With HSE06, we obtain for GeSi (P6₃mc) a computed least direct gap of 1.29 eV, a density of 3.91 g/cm³ and an energy above competing phases of 24 meV/atom.

Calculations on Li₁₃Cu₄Cl₉ (Cmmm) with rev-vdW-DF2 yield a volume of 16.1 Å³ per atom.

With HSE06, we obtain for LaBiO₂Cl₂ (P4/nmm) a computed least direct gap of 4.46 eV.

Calculations on CaGa₂Br₅Cl (P2₁2₁2₁) with HSE06 yield a computed band gap of 4.58 eV.

With r²SCAN+rVV10, we obtain for TlY2Te6 (I4/mmm) a density of 6.72 g/cm³, an energy above competing phases of 58 meV/atom, a cohesive energy of 3.85 eV/atom and a states at Fermi level of 0.17 per eV per atom.

Calculations on NiFeOF₃ (Amm2) with r²SCAN+U yield a magnetic moment of 0.00 μB per atom.

With r²SCAN+rVV10, we obtain for NaTlO (Pnma) a volume of 19.2 Å³ per atom.

Calculations on T′-phase Eu₂CuO₄ with r²SCAN yield a volume of 12.9 Å³ per atom.

With r²SCAN, we obtain for TiNi2Cu (Pmmn) a root-mean-square Fermi velocity of 3.97 10⁵ m/s.

With r²SCAN, we obtain for Rb₃Pd₂CuTe₂ (Cm) (non-spin-polarized) a density of 5.35 g/cm³ and a cohesive energy of 3.00 eV/atom.

With r²SCAN, of the electrons alone, at long wavelengths, we obtain for Tl2SnSb2S6 (P-3) a birefringence of 0.192 and a refractive index of 2.794.

Calculations on Sr10V6O25 (P-6) with r²SCAN yield a volume of 15.9 Å³ per atom.

Calculations on BaSb₂Xe₅F₂₂ (Fmmm) with r²SCAN, an upper bound yield a depth of the polar well of 0.0 meV per atom and a barrier to reversing the polarisation of 0.0 meV per atom.

Calculations on CeZr₂O₆ (Pca2₁) with r²SCAN, for one domain at 0 K yield a size of the longitudinal piezoelectric coefficient d along c of 0.7 pC/N.

With r²SCAN, of the electrons alone, we obtain for Rb₂CuRhBr₆ (I4) a refractive index of 2.915 and a birefringence of 0.684.

Calculations on Cs₂Zr₂O₅ (C2/m) with r²SCAN+rVV10 yield a formation energy of -3.03 eV per atom.

Calculations on Dy₃Sc₂S₆ (C2/m) with PBEsol (remark: 4f moments left out) yield a magnetic moment of 0.00 μB per atom.

With r²SCAN, we obtain for Sc₂ZrTe₃ (P6₃/mmc) a width of the hyperbolic range of photon energy of 0.00 eV, a chroma C* of 30, a lightness L* of 62, a redness a* of 21, a yellowness b* of 21 and a least plasma energy over polarisations of 3.43 eV.

Calculations on ZnSb₂O₃Cl₂ (Pnma) with r²SCAN+D4 yield a volume of 19.2 Å³ per atom. Experiment gives it a volume of 19.29 Å³/atom (298 K, diffraction).

Calculations on Cs2Nb3TcO12 (Pmn21) with r²SCAN yield a density of 4.83 g/cm³, an energy above competing phases of 37 meV/atom and a cohesive energy of 5.88 eV/atom.

Calculations on Cs2Br5F (P4mm) with r²SCAN+rVV10 yield a formation energy of -1.24 eV per atom.

Calculations on NaSc(CN₂)₂ (P2/m) with r²SCAN+rVV10 yield a magnetic moment of 0.00 μB per atom.

With r²SCAN, we obtain for LiAl₃CO₃ (Cmc2₁) a magnetic moment of 0.00 μB per atom.

Calculations on lead bromide (P4₂/mnm) with r²SCAN yield a density of 5.26 g/cm³, an energy above competing phases of 27 meV/atom and a cohesive energy of 2.87 eV/atom. Experimentally, PbBr2 (Pnma) has a density of 6.66 g/cm³ (298 K) and a cohesive energy of 2.4 eV per atom.